Calculated properties

At the r2SCAN level, Ba2GaTe4 (space group P2_1/m) shows a mean atomic volume of 37.4 Å³/atom.

At the r2SCAN level, GaAl3As3Sb (space group P3m1) shows a mean atomic volume of 24.4 Å³/atom.

According to OFR2, Sn4AsSbBr2 (space group P2/m) has a mean atomic volume of 29.2 Å³/atom.

According to PBEsol, wurtsalt ZnZrN2 (+3% biaxial strain parallel to (0001)) has a mean atomic volume of 12.6 Å³/atom.

At the PBEsol0+SOC level, Pb3SnS4 (space group R-3m) (under 2 GPa pressure) shows a mean atomic volume of 24.1 Å³/atom.

According to PET-MAD-S 1.6 (machine-learned potential), Lu2GeMoO8 (space group I-4) has a mean atomic volume of 11.4 Å³/atom.

According to r²SCAN+D3(BJ), MgVI4 (space group R-3m) has a mean atomic volume of 33.4 Å³/atom.

According to r2SCAN, V3ZnCu (space group I4mm) has a mean atomic volume of 13.0 Å³/atom.

According to r²SCAN+rVV10, ZnV2Ga4 (space group I4/mmm) has a mean atomic volume of 15.1 Å³/atom.

At the HSE06 level, Ti3SnO8 (space group P-43m) shows a mean atomic volume of 9.6 Å³/atom.

According to PBEsol, ZnPb2Br5Cl (space group Cm) has a mean atomic volume of 29.6 Å³/atom.

At the r2SCAN level, ordered Ti1.5Hf0.5In (space group P4/mmm) shows a mean atomic volume of 19.4 Å³/atom.

At the r2SCAN level, 2H-barium nickelate (space group P6_3/mmc) (+1% biaxial strain parallel to (0001)) shows a mean atomic volume of 13.4 Å³/atom. When unstrained BaNiO3 (P63/mmc) is measured, the volume is 13.20 Å³/atom (diffraction).

At the PET-MAD-S 1.6 (machine-learned potential) level, Ca4RuIrRh2N4 (space group Fmmm) shows a mean atomic volume of 15.8 Å³/atom.

At the r2SCAN level, SrPtGe3 (space group I4mm) shows a mean atomic volume of 20.6 Å³/atom.

At the HSE06 level, CdHg2ZnS4 (space group Cm) (uniaxial [100] strain of -1%) shows a mean atomic volume of 24.1 Å³/atom.

According to vdW-DF-C09, Hf2WCu (space group P4/mmm) has a mean atomic volume of 17.3 Å³/atom.

At the B3LYP level, CN (space group Pnnm) (+0.5% uniaxial strain along [010]) shows a mean atomic volume of 6.2 Å³/atom.

At the PBEsol level, CdGa2S3Se (space group P1) shows a mean atomic volume of 23.0 Å³/atom.

At the PBEsol level, Ti2Al3 (space group C2/m) shows a mean atomic volume of 15.9 Å³/atom.

At the PBEsol level, SnGeSe4 (space group C2) (-3% uniaxial strain along [100]) shows a mean atomic volume of 28.1 Å³/atom.

At the r²SCAN+rVV10+SOC level, InGa4P2As3 (space group R3m) (+1.2% biaxial strain in the (0001) plane) shows a mean atomic volume of 23.0 Å³/atom.

According to PET-OMat-S (machine-learned potential), TaZnNi (space group P6_3/mmc) has a mean atomic volume of 14.2 Å³/atom.

At the PET-OMat-S (machine-learned potential) level, Zr3ScAg4Ga4 (space group C2/m) shows a mean atomic volume of 18.6 Å³/atom.